EAM (force field) predicts that Mo₂Co (space group I4/mcm, no. 140) has an average volume per atom of 14 Å^3/atom.
DFT (PBE) predicts that HfZrCoP (space group P21/m) (-0.75% uniaxial strain along [100]) has a longest Zr–neighbour distance in the first coordination sphere of 2.845 Å and a mean strain normal to the load axis of 0.221 %.
As measured, BaZrO3 (Pm-3m) has a volume of 14.73 Å³/atom (diffraction). DFT-LDA gives cubic BaZrO3 (space group Pm-3m) an average volume per atom of 14 Å^3/atom.
MACE-MPA-0 (machine-learned potential) gives Hg₇S₂Se₅ (space group R3m, no. 160) a B_0 of 41 GPa.
DFT (PBEsol) gives IrCoAl2 (space group Fm-3m) an average volume per atom of 13 Å^3/atom.
DFT (PBE) predicts that LaRuCo₂Ga₆ (space group Cmcm, no. 63) has a net magnetization of 0.1 μ_B/atom.
DFT (PBEsol) gives ordered Mg₀.₅Zn₀.₅O (space group Cm, no. 8) a minimum distance from Zn to any other atom of 1.967 Å.
DFT (PBE) predicts that ordered PbZr₀.₅Ti₀.₅O₃ (space group P4mm, no. 99) (under uniaxial strain of -3% in the [110] direction, other dimensions fixed) has an average nearest-neighbor distance ⟨d_NN⟩ of 2.059 Å, a shortest center-to-vertex distance in the Ti coordination polyhedron of 1.765 Å and a longest Ti–neighbour distance in the first coordination sphere of 1.765 Å.
Experiment gives Ni3Mn (Pm-3m) a volume of 11.60 Å³/atom (diffraction). DFT (PBE) predicts that L12 Ni3Mn (space group Pm-3m) has an average volume per atom of 11 Å^3/atom.
DFT-LDA predicts that LaYSc2O6 (space group P-3m1) has an effective mass of electrons of 0.94 m0.
DFT (PBEsol) gives MgZn4S5 (space group R3m) a hole effective mass (harmonic mean over directions) of 0.463 m0.
MACE-MPA-0 (machine-learned potential) gives Ti₄Co₇Ge₃Si₃ (space group R3m, no. 160) (P = 4 GPa) an average volume per atom of 12 Å^3/atom.